First-principles data

When VRb2OF5 (I4mm, tetragonal) is calculated with DFT (r2SCAN), the energy offset between the first and second valence bands is 0.00 eV. We ran DFT (r2SCAN) on Ru3Zr2Sc (P4/mmm, tetragonal) and found that its N(EF) is 0.30 per eV per atom. When monoclinic silicon pyrophosphate is calculated with DFT (r2SCAN), the band-gap shift per unit pressure is 81.6 meV/GPa, the calculated bandgap volume deformation potential αV is -5.60 eV, the calculated slope of the minimum direct gap vs. ln(V/V0) is -5.60 eV and the bulk modulus is 68.6 GPa. We ran DFT (r2SCAN) on TiCu2Na2Se4 (C2/m, monoclinic) and found that its V/N is 20 Å3/atom. When MoCr (Pm-3m) is calculated with DFT (r2SCAN), the mean Bader effective charge QB of Mo is -0.19 e and the mean Bader effective charge QB of Cr is 0.19 e. When InMg3Ca2 (R-3m, rhombohedral) is calculated with DFT (r2SCAN), the Mg quadrupolar coupling constant CQ (absolute value) is 1.51 MHz, the highest Mg NQR frequency is 0.447 MHz, the In-site Vzz is 3.38 ×10²¹ V/m², the EFG asymmetry (In) is 0.00, the In quadrupolar coupling constant CQ (absolute value) is 63.0 MHz and the highest In NQR frequency is 10.5 MHz. When La2Ir3AgSb4 (P-4m2) is calculated with DFT (r2SCAN), the lanthanum 5d density of states at the Fermi energy per eV per lanthanum atom is 0.49, the lanthanum 4f density of states at the Fermi energy per eV per lanthanum atom is 0.11, the iridium 5d density of states at the Fermi energy per eV per iridium atom is 0.47, the silver 4d density of states at the Fermi energy per eV per silver atom is 0.070, the antimony 5s density of states at the Fermi energy per eV per antimony atom is 0.046 and the antimony 5p density of states at the Fermi energy per eV per antimony atom is 0.26. We ran r2SCAN+rVV10 on YPSe2S2 (P-1, triclinic) and found that its Y-site Vzz is -4.42 ×10²¹ V/m², its EFG asymmetry (Y) is 0.74, its P-site Vzz is -1.85 ×10²¹ V/m² and its EFG asymmetry (P) is 0.23. When PtCsO2 (Cmcm, orthorhombic) is calculated with r2SCAN+rVV10, the V/N is 24 Å3/atom. When GaRhNb14 (Cmmm, orthorhombic) is calculated with DFT (r2SCAN), the number of electrons in occupied 4p states per Ga atom is 2.4 and the band center ε_4p − EF of occupied Ga states is -2.82 eV. We ran r2SCAN+rVV10 on C11H8Cl4N3ORe (P-1, triclinic) and found that its conduction-band effective mass is 6.30 m_e. We ran DFT (r2SCAN) on InPd6Te2 (P-62m, hexagonal) and found that its In-site Vzz is -1.41 ×10²¹ V/m², its EFG asymmetry (In) is 0.00, its In quadrupolar coupling constant CQ (absolute value) is 26.3 MHz, its highest In NQR frequency is 4.38 MHz, its Te-site Vzz is 0.46 ×10²¹ V/m² and its EFG asymmetry (Te) is 0.00. When AuRhHf (I4mm, tetragonal) is calculated with DFT (r2SCAN), the product of resistivity and electron mean free path along the least favourable axis is 22.5 ×10⁻¹⁶ Ω m². We ran DFT (r2SCAN) on Pt10LaCa (Pmmm, orthorhombic) and found that its mean Bader effective charge QB of Ca is 1.51 e, its mean Bader effective charge QB of La is 1.81 e and its mean Bader effective charge QB of Pt is -0.33 e. We ran DFT (r2SCAN) on Al3CuPd2Zr3 (P-62m, hexagonal) and found that its elastic tensor component C11 is 221 GPa, its elastic tensor component C12 is 74.7 GPa, its elastic tensor component C13 is 134 GPa, its elastic tensor component C33 is 145 GPa and its elastic tensor component C44 is 89.3 GPa. We ran DFT (r2SCAN) on Ru6NbTi5 (Immm, orthorhombic) and found that its titanium 3d density of states at the Fermi energy per eV per titanium atom is 0.30, its niobium 4d density of states at the Fermi energy per eV per niobium atom is 0.36 and its ruthenium 4d density of states at the Fermi energy per eV per ruthenium atom is 0.14. We ran r2SCAN+rVV10 on C12H38B4N2O6 (P-1, triclinic) and found that its Bader volume averaged over C sites is 7.3 Å³, its Bader volume averaged over H sites is 7.3 Å³, its Bader volume averaged over B sites is 3.1 Å³, its Bader volume averaged over O sites is 13.0 Å³ and its Bader volume averaged over N sites is 14.5 Å³. We ran DFT (r2SCAN) on SnMnSb (Fddd, orthorhombic) and found that its Mn spin moment magnitude (with SOC) is 3.60 μ_B and its spin contribution to the total magnetic moment with SOC is 3.30 μB per formula unit. When magnesium selenide (Pmmn, orthorhombic) is calculated with r2SCAN+rVV10, the conduction-band effective mass is 0.24 m_e. We ran DFT (r2SCAN) on AgPuP2O8 (P-1, triclinic) and found that its V/N is 15 Å3/atom. We ran r2SCAN+rVV10 on C13H18N4S (P-1, triclinic) and found that its band-gap shift per unit pressure is -29.9 meV/GPa, its calculated bandgap volume deformation potential αV is 0.31 eV, its calculated slope of the minimum direct gap vs. ln(V/V0) is 0.27 eV and its bulk modulus is 10.5 GPa. When CsLaGeS4 (P21/m) is calculated with r2SCAN+rVV10, the calculated energy band gap is 2.7 eV. When CsLaGeS4 (P212121) is measured, the band gap is 3.6 eV. When Re4Si7 (Cm, monoclinic) is calculated with DFT (r2SCAN), the rhenium 5d density of states at the Fermi energy per eV per rhenium atom is 0.034 and the silicon 3p density of states at the Fermi energy per eV per silicon atom is 0.005. When AuAg4Sb (Pm, monoclinic) is calculated with DFT (r2SCAN), the Bader volume averaged over Ag sites is 17.6 Å³, the Bader volume averaged over Au sites is 20.2 Å³ and the Bader volume averaged over Sb sites is 23.3 Å³.